Computed values

Task: estimate the HSE03 result for Cd3HgS4 in P-43m.
Answer: theoretical band gap 1.45 eV

Q: What does GW (G0W0 from HSE06) give for ordered Cd0.25Hg0.25Zn0.5S in Cm, no. 8 (under uniaxial strain of +1.5% in the [010] direction, other dimensions fixed)?
A: The theoretical band gap is 2.34 eV.

Task: estimate the HSE06+D3(BJ) result for sudovikovite (PtSe2) (uniaxial [11-20] strain of +0.5%) (remark: doubtful: it relaxed to a cell whose proportions differ from the given one's by over 8%).
Answer: theoretical band gap 0.00 eV
As measured, PtSe2 (1T, P-3m1) has a band gap of 0.62 eV (film, bilayer, scanning tunneling spectroscopy).

Q: What does HSE06 give for wurtzite CdTe in P63mc, no. 186 ((11-20) biaxial strain, ε = +2%)?
A: The theoretical band gap is 1.33 eV.
Experimentally, CdTe (P63mc) has a band gap of 1.47 eV (film, UV-Vis absorption).

Q: What does r2SCAN+D3(BJ) give for Zn2Mg2SeTe3 in R3m?
A: The theoretical band gap is 2.08 eV.

Q: What does HSE06 give for delafossite CuGaO2 in R-3m?
A: The theoretical band gap is 2.41 eV.
Measurements on it find a band gap of 2.55 eV (powder, optical absorption).

Task: estimate the GW (G0W0 from r2SCAN) result for ordered Cs0.5K0.5ZnP in P-3m1, no. 164.
Answer: theoretical band gap 1.44 eV

Q: What does HSE06 give for CuNi3 in Fmmm, no. 69?
A: The theoretical band gap is 0.00 eV.

Task: estimate the TM result for YSc2InN4 in Pmmm, no. 47 ((010) biaxial strain, ε = +0.75%).
Answer: theoretical band gap 0.76 eV

Q: What does HSE12s+SOC give for Zr3MoCN3 in Amm2, no. 38?
A: The theoretical band gap is 0.00 eV.

Task: estimate the OFR2 result for Ti3ZnGa3Ge2 in P-62m, no. 189 (lattice parameters set to Sc3ZnGa3Ge2 values).
Answer: theoretical band gap 0.00 eV

Task: estimate the LAK result for PbSiS2Se2 in C2.
Answer: theoretical band gap 0.69 eV

Q: What does rev-vdW-DF2 give for ScHf3Ta2 in P-62m?
A: The theoretical band gap is 0.00 eV.

Task: estimate the PBEsol+DMFT result for K2TlVSe4 in I-42m, no. 121 (under uniaxial strain of +2% in the [001] direction, other dimensions fixed).
Answer: theoretical band gap 1.26 eV

Task: estimate the r2SCAN result for Ca2BiNbO6 in R-3, no. 148.
Answer: theoretical band gap 2.39 eV

Task: estimate the r2SCAN result for ordered GaAs0.75Sb0.25 in I-42m, no. 121.
Answer: theoretical band gap 0.64 eV
Measurements on GaAs0.75Sb0.25 (alloy, F-43m) find a band gap of 1.08 eV (film, 300 K, photoemission).

Q: What does HSE06 give for Cs2Rb3AgO2Te in Pmm2, no. 25?
A: The theoretical band gap is 2.29 eV.

Q: What does r2SCAN+D3(BJ)-ATM give for ZnTeO4 in P2/c, no. 13 (at 12 gigapascals)?
A: The theoretical band gap is 1.72 eV.

Q: What does HSE06 give for Au2AgZn in P4mm, no. 99?
A: The theoretical band gap is 0.00 eV.

Q: What does HSEsol give for In5N2P2Sb in R3m, no. 160?
A: The theoretical band gap is 0.00 eV.

Q: What does PBEsol+D3(BJ) give for CaMgSe2 in P-4m2, no. 115?
A: The theoretical band gap is 2.43 eV.

Q: What does WC give for BaPdZnGa in Cm?
A: The theoretical band gap is 0.00 eV.

Q: What does r2SCANh give for thortveitite-type In2Si2O7 (uniaxial [010] strain of -1.6%) (remark: doubtful: the step to a band edge, which was taken from another method's bands, may not hold here)?
A: The theoretical band gap is 4.62 eV.

Q: What does HSE06 give for YRu2In2C in P4/mmm, no. 123?
A: The theoretical band gap is 0.00 eV.

Task: estimate the DD-r2SCANH result for CdN6 in C2, no. 5 (uniaxial [100] strain of +2.4%).
Answer: theoretical band gap 4.87 eV

Task: estimate the HSE06 result for In6Al2O in Fm-3m, no. 225.
Answer: theoretical band gap 0.00 eV

Task: estimate the HSE06 result for Cu3TaS2Te2 in Cmm2, no. 35 (uniaxial [010] strain of -1.5%).
Answer: theoretical band gap 1.98 eV

Task: estimate the r2SCAN result for LiOsF6 in P312, no. 149.
Answer: theoretical band gap 1.94 eV

Q: What does vdW-DF give for InGaSSe2 in Cc, no. 9?
A: The theoretical band gap is 0.77 eV.

Task: estimate the r2SCAN+D3(BJ) result for BeZnTe2 in P3m1, no. 156.
Answer: theoretical band gap 2.14 eV

Task: estimate the DD-RSH-CAM result for LiScSSe in P3m1, no. 156.
Answer: theoretical band gap 3.07 eV

Q: What does HSE06 give for SrAl2O4 in P21/m?
A: The theoretical band gap is 6.43 eV.
When SrAl2O4 (P21) is measured, the band gap is 6.5 eV.